Calculated properties

1. cubic Laves phase LaAl2 in Fd-3m: AM05 calculated energy band gap 0.00 eV; vs observed: band gap = 0 eV (a metal, no gap)
2. ZrNi5 in F-43m: LDA calculated energy band gap 0.00 eV; vs observed: band gap = 0 eV (AuBe5 type, a metal, no gap)